How well do first-principles methods describe CsEr2Cu3Se5 (Cmcm)?

Volume
- calculated, DFT-r2SCAN: 23.38 Å³/atom
- calculated, HSEsol: 22.71 Å³/atom
- lab: 23.57 Å³/atom (diffraction)